Compound & Space group & System & experimental value & Functional & Remark & Result \\
\hline
Ga$_3$In$_2$P$_5$ & C2 & neutral interstitial P ($\mathrm{P_{i}}$), 30-atom cell & - & r2SCANh & - & computed energy gap between occupied and unoccupied states 0.940 eV; cell spin magnetic moment 1 μ_B; maximum atom-resolved spin moment 0.218 μ_B \\
SnZrTe$_4$(110) & Imma & 14.0 Å film & - & HSEsol & doubtful: this k-mesh is coarse for a metal & vacuum work function 5.6 eV \\
Ga$_{10}$AgLa$_2$ & C2/m & neutral Ga-site vacancy ($\mathrm{V_{Ga}}$) (site 3 of 4), 26-atom cell & - & r2SCAN+SOC & - & density of states N(E) averaged over approximately E$_F$ ± 0.4 eV 0.315 states/eV per atom \\
ilmenite-type MgGeO$_3$ & R$\bar{3}$ & Pt substitutional on Mg ($\mathrm{Pt_{Mg}}$), 1 in 8 & undoped MgGeO3 (Pbca): optical gap = 5.68 eV (polycrystal, 295 K, diffuse reflectance) & DD-RSH-CAM & - & computed widest gap in the density of states around E$_F$ 5.018 eV; computed energy gap between occupied and unoccupied states 5.018 eV; cell spin magnetic moment 2 μ_B; maximum atom-resolved spin moment 1.487 μ_B \\
GaRh$_2$Sc$_4$(0001) & R$\bar{3}$m & 21.8 Å film & - & DFT-HSE06 & - & vacuum work function 2.8 eV \\
NbTaCAs & P$\bar{6}$m2 & Bi substitutional on As ($\mathrm{Bi_{As}}$) (next to 6 Nb), 1 in 8 & - & OFR2 & doubtful: it includes the strain energy of another functional's geometry & ΔE$_{sub}$ 2.4 eV \\
Al5P4As & Cm & neutral F interstitial, 50-atom cell, from the pure elements & - & vdW-DF2 & doubtful: it includes the strain energy of another functional's geometry & ΔE$_f$ -2.1 eV \\
InGa3PAs3 & R3m & (11-20) surface, 6.1 Å film & - & HSEsol+SOC & - & computed minimum vertical band gap 1.165 eV \\
RuCaSrH$_6$ & F$\bar{4}$3m & - & - & WC & - & formation energy from the elements -0.7 eV atom⁻¹ \\
AgNiSrGe & P4/nmm & - & - & PET-OMat-S (machine-learned potential) & - & B$_0$ 46 GPa \\
PdRh$_2$ & P$\bar{3}$m1 & - & - & HISS+SOC & - & computed band gap E$_g$ 0.0 eV \\
NbSe$_2$Cl$_2$ & P$\bar{1}$ & two-dimensional (2D) nanosheet, 2 layers & - & HSE06+D3 & - & computed minimum vertical band gap 2.074 eV \\
YGaF6 & Fm-3m & Hf substituting for Y, 1 in 8 & - & DFT-r2SCAN & - & cell length a 8.097 angstrom; lattice volume change on a per-atom basis -0.514 % \\
SiGeO$_4$(010) & Cmmm & 9.2 Å film & - & PBEsol+D3(BJ) & - & ionisation energy 7.6 eV \\
ZnCu$_2$GeS$_3$Te & Cm & - & - & DFT-r2SCAN & - & cell length a 7.785 angstrom; b 7.657 angstrom; c 6.694 angstrom \\
Cu$_5$Ni$_2$Co$_3$ & P3m1 & - & - & WC & - & density of states N(E) averaged over approximately E$_F$ ± 0.4 eV 0.755 states/eV per atom; spin polarization near E$_F$ -49.45 %; maximum atom-resolved spin moment 1.708 μ_B \\
Al2B2P3As & P3m1 & (11-20) surface, 7.0 Å film & - & DFT-r2SCAN & - & γ$_{surf}$ 0.4 J/m^2 \\
ZnSrAsF & - & (100) slab, about 8 Å thick, with P for the outermost As & - & AM05 & - & E$_{vac}$ − E$_{CBM}$ 1.8 eV \\
Ru2Al3 & I4/mmm & Pt substituting for Ru, 1 in 10 & - & DFT-PBEsol & - & ΔE$_{sub}$ -0.9 eV \\
In$_3$La$_9$O$_2$ & P$\bar{3}$m1 & neutral interstitial In ($\mathrm{In_{i}}$), 28-atom cell, from the pure elements & - & r2SCAN+rVV10 & - & ΔE$_f$ 1.6 eV \\
In3LaY2Ga3 & Amm2 & - & - & DFT-PBEsol & - & density of states N(E) averaged over approximately E$_F$ ± 0.4 eV 0.572 states/eV per atom; energy of mixing ΔE$_{mix}$ (reference states: InYGa and InLaGa, both in space group P$\bar{6}$2m) 4.429 meV/atom \\
InCaSrN(001) & Cmcm & 7.4 Å film & - & DFT-HSE06 & doubtful: it includes the strain energy of another functional's geometry & γ$_{surf}$ 0.6 J/m^2 \\
In5GaAlP7 & R3m & neutral Al-on-P antisite (site 3 of 7), 42-atom cell & - & DFT-r2SCAN & doubtful & cell spin magnetic moment 0.249 μ_B; maximum atom-resolved spin moment 0.035 μ_B \\
Ga$_6$PAs$_3$Sb$_2$ & C2 & Cd substitutional on Ga ($\mathrm{Cd_{Ga}}$) (next to 2 As, 1 P and 1 Sb), 1 in 24 & - & DFT-HSE06 & doubtful & ΔE$_{sub}$ 1.2 eV \\
rock-salt InTe & - & Ir substitutional on In ($\mathrm{Ir_{In}}$), 1 in 16 & - & MS-B86bl & doubtful: it includes the strain energy of another functional's geometry & ΔE$_{sub}$ 0.6 eV \\
ZnCoIr$_2$(100) & I$\bar{4}$m2 & 9.2 Å film & - & DFT-HSE06 & - & vacuum work function 4.9 eV \\
Sn$_3$TaS$_4$Se$_4$ & P2/m & Br substitutional on Se ($\mathrm{Br_{Se}}$) (next to 3 Sn), 1 in 8 & - & SevenNet-l3i5 (machine-learned potential) & doubtful: it includes the strain energy of another functional's geometry & ΔE$_{sub}$ -0.5 eV \\
Mo$_2$ZnMgN$_4$ & P$\bar{3}$m1 & - & - & DSH & - & computed widest gap in the density of states around E$_F$ 1.300 eV; computed energy gap between occupied and unoccupied states 1.300 eV \\
ScRbFr$_2$F$_6$ & Fm$\bar{3}$m & Zr substitutional on Sc ($\mathrm{Zr_{Sc}}$), 1 in 4 & - & DFT-HSE06 & doubtful: it includes the strain energy of another functional's geometry & ΔE$_{sub}$ 2.9 eV \\
YAlGe & I4/mmm & Cd substituting for Al, 1 in 10 & - & PET-MAD-S 1.6 (machine-learned potential) & - & ΔE$_{sub}$ 0.4 eV \\
MoWS$_2$Te$_2$ & Pm & - & - & rev-vdW-DF2 & - & threshold energy for strong absorption (10 per micrometer) 1.473 eV; reflectivity R(λ = 589 nm) 44.22 %; 589 nm refractive index 4.602; imaginary refractive index (589 nm) 1.271; 193 nm refractive index 1.468; imaginary refractive index (193 nm) 2.156 \\
Mn$_3$Si$_4$(001) & I4/mmm & 9.2 Å film & - & DFT-PBEsol & - & density of states N(E) averaged over approximately E$_F$ ± 0.2 eV 0.881 states/eV per atom; maximum atom-resolved spin moment 0.000 μ_B \\